Simulation summary

Q: What does DFT (r2SCAN) give for a L12 Fe3Ga(221) slab?
A: The surface formation energy is 2.2 J/m².

Q: What does DFT (r2SCAN) give for La2PNSe4 (P21/c, no. 14)?
A: The atomic volume is 26 Å³/atom.

Q: What does r²SCAN+rVV10 give for Cu3Cr2F17 (copper chromium fluoride) (C2/m, no. 12)?
A: The modulus of rigidity is 30 GPa and the Young's modulus is 74 GPa.

Q: What does DFT (r2SCAN) give for LiCa3OsO6 (R-3c)?
A: The K0 is 112 GPa.

Q: What does DFT-PBEsol give for the (20-21) facet of Co3Ni4B3 (cobalt nickel boride) (P63mc, no. 186)?
A: The surface formation energy is 2.9 J/m².

Q: What does r²SCAN+rVV10 give for CuGa2RhS5 (Cm)?
A: The formation enthalpy is -0.7 eV/atom.

Task: estimate the r²SCAN+rVV10 result for Sn2IrO6 (tin iridium oxide) (Pbcn, no. 60).
Answer: atomic volume 11 Å³/atom

Task: estimate the DFT (r2SCAN) result for Ag2OF2 (I-4m2, no. 119).
Answer: highest magnetic moment on any atom 0.27 μB, saturation magnetization 0.00 T and energy of the lowest non-ferromagnetic order relative to the ferromagnetic state -8 meV per magnetic atom

Q: What does DFT (r2SCAN) give for Na2OsF7 (sodium osmium fluoride) (P63mc, no. 186)?
A: The formation enthalpy is -2.4 eV/atom.

Task: estimate the r²SCAN+U result for CaLuV2O6 (P21).
Answer: formation enthalpy -3.1 eV/atom

Task: estimate the DFT (r2SCAN) result for Mo2Be17 (R-3m).
Answer: D_calc 3.54 g/cc, energy relative to competing phases 9 meV per atom, atomization energy per atom 4.14 eV/atom and DOS at EF 0.30 per eV per atom

Task: estimate the DFT (r2SCAN) result for Be2GeON2 (P3m1, no. 156).
Answer: atomic volume 9 Å³/atom

Task: estimate the DFT (r2SCAN) result for a LiMgPdSn-type MnFeCoGe(110) slab.
Answer: surface formation energy 1.7 J/m²

Task: estimate the DFT-PBEsol result for NiAs-type MgTe (P63/mmc) (compare: structure).
Answer: V0 (PBEsol) 25.77 Å³/atom and PBEsol formation energy -0.843 eV/atom
When MgTe (P63mc) is measured, the volume is 32.42 Å³/atom (diffraction) and the formation enthalpy is -208 kJ/mol (powder, tabulated experimental enthalpy).

Task: estimate the r²SCAN+rVV10 result for P4O6 (I-4, no. 82).
Answer: atomic volume 17 Å³/atom
When P4O6 (P21/m) is measured, the volume is 16.60 Å³/atom (diffraction).

Q: What does r²SCAN+rVV10 give for Mo3PN4 (P-6m2)?
A: The atomic volume is 11 Å³/atom.

Q: What does DFT (r2SCAN) give for Zn5Fe5GaGeS16 (P1, no. 1)?
A: The formation enthalpy is -0.7 eV/atom.

Q: What does r²SCAN+rVV10 give for Mn2Zn3Sb4 (manganese zinc antimonide) (Pm, no. 6) (remark: the magnetic order is undecided)?
A: The net spin moment is 0.8 μ_B/atom.

Q: What does r²SCAN+rVV10 give for Bi2NiTcO6 (bismuth nickel technetium oxide) (R3, no. 146)?
A: The energy gain of the lowest magnetic state found (collinear or noncollinear) over the trial's own order is 0.0 meV per magnetic atom, the noncollinear stabilization energy with the crystal structure held fixed is 0.0 meV per magnetic atom, the noncollinear stabilization energy relative to the most stable collinear configuration is 0.0 meV per magnetic atom, the E(lowest coplanar or collinear) − E(noncoplanar) is 0.0 meV per magnetic atom, the stabilization energy of the lowest collinear or noncollinear state relative to the ferromagnet is 69 meV per magnetic atom and the magnetisation with non-collinear order allowed is 0.09 T.

Task: estimate the DFT (r2SCAN) result for Y2Mo3N6 (yttrium molybdenum nitride) (P63/mcm, no. 193).
Answer: net spin moment 0.0 μ_B/atom

Task: estimate the DFT (r2SCAN) result for Cu2AgIn3 intermetallic (P21/c, no. 14).
Answer: atomic volume 19 Å³/atom

Q: What does DFT (r2SCAN) give for Li14Rh3Be2H11 (I4mm)?
A: The atomic volume is 9 Å³/atom.

Q: What does DFT (r2SCAN) give for CuSc2O4 (copper scandium oxide) (P2/c, no. 13)?
A: The formation enthalpy is -2.8 eV/atom.

Q: What does DFT (r2SCAN) give for Mg3Co2 intermetallic (P4132, no. 213)?
A: The net spin moment is 0.6 μ_B/atom.

Task: estimate the DFT (r2SCAN) result for Hf3ZrCrFeAl6 (Pm, no. 6).
Answer: theoretical electronic band gap 0.0 eV

Q: What does r²SCANh give for LaTiO2N (Pna21, no. 33)?
A: The formation enthalpy is -3.0 eV/atom.

Q: What does PBEsol+DMFT at 600 K with a fixed double counting give for Ti2VFe3 intermetallic (P63/mmc, no. 194) (double counting: fixed, bands: pbesol, kelvin: 600)?
A: The percentage of magnetic-ion-derived states at the poorer edge of the DMFT gap Eg, reported as 0 if Eg is zero or set by a wide band is 0.00 %.

Q: What does DFT (r2SCAN) give for Na2Ba5Sr10Si32 (sodium barium strontium silicide) (P1, no. 1)?
A: The atomic volume is 27 Å³/atom.

Task: estimate the r²SCAN+U result for Fe2Ti8O19 (iron titanium oxide) (P-1, no. 2).
Answer: energy gain ΔE of the spin-spiral (SS) state vs. the lowest collinear state 0.0 meV per magnetic atom, fraction of the spin-twist energy cost canceled by competing exchange interactions 10 %, canting angle from collinear alignment of the spin spiral's closest spins that rotate relative to each other 0.00 deg and spin rotation per unit length along the spiral propagation direction 0 ° per nm

Task: estimate the DFT (r2SCAN) result for V2Fe4BeSi (vanadium iron beryllium silicide) (R-3m, no. 166).
Answer: formation enthalpy -0.3 eV/atom

Task: estimate the DFT (r2SCAN) result for Sm2Nb2O7 (samarium niobium oxide) (Fd-3m, no. 227).
Answer: modulus of rigidity 88 GPa and Young's modulus 228 GPa

Q: What does the relaxation of a second structure type (r²SCAN) give for NaSrAs (P4/nmm)?
A: The ΔEg^DFT (initial phase → half-Heusler) is 0.48 eV and the volume difference of the half-Heusler phase relative to the original structure is 13.5 %.